Calculated properties

Within revPBE, NaLiCr2F8 in Immm (+1.6% biaxial strain in the (100) plane) is found to have a magnetic moment of 0.50 μB per atom.
YSc2N3 in P-3m1, No. 164 (at 12 GPa) was studied in PET-OMAD-S (machine-learned potential), where its volume equals 11.5 Å³ per atom.
Within PBE+D3(BJ), ZnTe in F-43m (+1.6% biaxial strain in the (001) plane) is found to have an energy relative to the unstrained cell of 2.752 meV/atom and a mean in-plane stress, positive in tension of 0.943 GPa.
Within LDA, ordered In0.5Al0.5P0.5As0.5 in R3m, No. 160 is found to have a hole mass (harmonic mean over directions) of 0.136 m_e.
LiTl2InF6 in Fm-3m, No. 225 (+1% [001] uniaxial strain) was studied in PBE, where its energy relative to the unstrained cell equals 0.032 meV/atom and its uniaxial stress, positive in tension equals 0.099 GPa.
orthorhombic perovskite potassium niobium oxide was studied in PW91, where its volume equals 13.4 Å³ per atom. Measurements on it find a volume of 12.94 Å³/atom (diffraction).
Within r²SCAN, Sn9Si3O16 in C222 (+3% biaxial strain in the (001) plane) is found to have a lattice constant a of 12.11 Å, a lattice constant b of 12.34 Å, a lattice constant c of 5.672 Å, a density of 5.522 g/cm³, a mean distance to the nearest neighbour of 1.920 Å and a shortest distance from Si to its first shell of neighbours of 1.793 Å.
Within PET-OMAD-S (machine-learned potential), ordered Cd0.5Zn0.5Te in P3m1, No. 156 is found to have a bulk modulus of 43 GPa.
Within PBE0@PBE, ordered Ga0.5Al0.5P0.5Sb0.5 in Pmm2, No. 25 (under +4.5% shear between [010] and [001]) (remark: doubtful: the step to a band edge, which was taken from another method's bands, may not hold here) is found to have a calculated smallest direct gap of 1.628 eV.
Within PBE, WNi in P4/mmm, No. 123 (-3.6% isotropic strain within the (001) plane) is found to have a volume of 13.1 Å³ per atom.
half-Heusler ScPtSb in F-43m, No. 216 was studied in SevenNet-l3i5 (machine-learned potential), where its longitudinal speed of sound in a polycrystal equals 3.986 km/s, its transverse speed of sound in a polycrystal equals 1.968 km/s and its elastic Debye temperature equals 235.6 K.
Within HSE06@PBE, ordered Si0.5Ge0.5 in P3m1, No. 156 (+1% [1-100] uniaxial strain) is found to have a calculated smallest direct gap of 1.037 eV.
alpha-elemental tin (at 0.5 GPa) was studied in PET-MAD-S 1.6 (machine-learned potential), where its volume equals 35.2 Å³ per atom. As measured, Sn (Fd-3m) at ambient pressure has a volume of 34.19 Å³/atom (diffraction).
Within PET-OMat-S (machine-learned potential), TlCuMnN2 in P-4m2, No. 115 is found to have a formation energy of 0.26 eV per atom.
Within vdW-DF-cx, tin ditelluride (SnTe2) in P-3m1, No. 164 (at the lattice parameters of PtTe2) is found to have a lowest optical phonon at the zone centre (negative if imaginary) of 159.5 cm⁻¹.
LuFe6Ge6 in P6/mmm, No. 191 was studied in PBE, where its magnetic moment equals 0.00 μB per atom.